Simulation summary

DFT (LDA) run on SnMgSeTe (R3m) finished: formation energy = -0.7 eV/atom
PET-OMAD-S (machine-learned potential) run on HfZrTiN3 (P-6m2), (0001) plane strained biaxially by +1%, remaining dimensions unchanged finished: energy relative to the unstrained cell = 3.991 meV/atom, mean in-plane stress, positive in tension = 5.796 GPa
GW (G0W0 from PBE) run on NiAs-type BaO finished: calculated band gap = 3.6 eV [expt.: BaO (Fm-3m): band gap = 4.2 eV (single crystal)]
DFT (LDA) run on CoFePt2Ni4 (Pmmm), (001) biaxial strain, ε = -0.8% finished: lattice constant a = 3.552 Å, lattice constant b = 3.559 Å, lattice constant c = 7.219 Å, density = 13.46 g/cm³, mean distance to the nearest neighbour = 2.514 Å, shortest distance from Co to its first shell of neighbours = 2.514 Å
WC run on CaF2 (Fm-3m) finished: formation energy = -4.0 eV/atom [expt.: formation enthalpy = -1219.6 kJ/mol, or -4.2134 eV/atom (fluorite, 298.15 K)]
DFT-PBE run on FePd (Pm-3m) (remark: not the ground state) finished: volume = 14 Å³/atom
SevenNet-0 (machine-learned potential) run on MnSe (I-4m2) (remark: doubtful) finished: volume = 26 Å³/atom [expt.: MnSe (P63mc): volume = 24.70 Å³/atom (diffraction)]
DFT-PBE run on W2MoS6, 2D sheet, biaxial strain ε∥ = +1% finished: calculated band gap = 1.5 eV
DFT-PBEsol run on HfWO5 (Pmn21) (remark: doubtful: it includes the strain energy of another functional's geometry) finished: formation energy = -2.7 eV/atom
DFT-PBEsol run on MnTe (Cmcm), +1.5% biaxial strain in the (001) plane finished: calculated band gap = 0.0 eV [expt.: unstrained MnTe (hexagonal, P63/mmc): optical gap = 1.25 eV (300 K, optical absorption and reflection)]
PET-OMAD-S (machine-learned potential) run on Mg6P3As (R-3m) finished: volume = 22 Å³/atom
Stillinger-Weber (force field) run on CdHg2Zn5Se8 (Pm) finished: bulk modulus = 63 GPa
DFT-PBEsol run on BiAsSe2Te, sheet finished: ionization potential = 5.5 eV
r2SCAN0 run on vacancy-ordered double perovskite Rb2ZrCl6 (Fm-3m) finished: calculated smallest direct gap = 5.968 eV
PBE+U run on Gd4Mn2P5 (P-3m1) finished: largest spin moment on one atom = 6.900 μB
optB88-vdW run on PbHgSe2 (P-6m2), at a pressure of 2 GPa finished: volume = 33 Å³/atom